ordered Mg₀.₂Hg₀.₈S₀.₂Te₀.₈ in #119, external pressure of 1.5 GPa by r²SCAN => V/N 32.0 A^3/atom
β-BeO by r²SCAN => V/N 7.1 A^3/atom; vs experiment: volume 6.97 Å³/atom (diffraction)
CdI2-type HfSe₂, external pressure of 3 GPa by rev-vdW-DF2 => V/N 23.2 A^3/atom
ordered W₀.₅Mo₀.₅O₃ in #160, uniaxially strained by +1% along [0001] by AM05 => V/N 14.1 A^3/atom
HfRhPdSn in F-43m by HISS => V/N 17.0 A^3/atom
GeSi₅ in #119, uniaxially strained by -3% along [110] by PET-OMat-S (machine-learned potential) => V/N 20.6 A^3/atom
NiAu₂Ga in #47 by HSE06 => V/N 15.2 A^3/atom
TaZr₂S₅Se in #156 by BEEF-vdW => V/N 23.7 A^3/atom
Sr₂ZrPbO₆ in #146 by PBEsol => V/N 14.2 A^3/atom
ordered In₀.₅Ga₀.₅Sb₀.₅As₀.₅ in #129 by PBEsol => V/N 22.7 A^3/atom
ordered Zn₀.₂Hg₀.₈S₀.₈Te₀.₂ in #82 by r²SCAN => V/N 26.1 A^3/atom
NbVPd₂ in #123 by PBEsol => V/N 14.7 A^3/atom
Cs₃SO₄Cl in #215 by MS2 => V/N 28.4 A^3/atom
α-SnS in Pnma, +1.5% biaxial strain in the (001) plane by LDA => V/N 23.3 A^3/atom; vs experiment: unstrained SnS (Pnma): volume 24.54 Å³/atom (diffraction)
SnZnS₂ in #186 by rVV10 => V/N 24.3 A^3/atom
InSb₂GaAlAs₅ in #8 by PBEsol => V/N 26.6 A^3/atom